Benchmark for In6PtGe2O9 (Fm-3m)

Lattice constant a. Calculations give 10.22 Å with DFT (PBE). Measurements give 10.06 Å (293 K, diffraction).

Volume. Calculations give 14.31 Å³/atom with r2SCAN meta-GGA, 14.9 Å³/atom with SevenNet-l3i5 (machine-learned potential), 14.16 Å³/atom with r2SCAN+rVV10 and 14.85 Å³/atom with DFT (PBE). In the lab it is 14.14 Å³/atom (293 K, diffraction).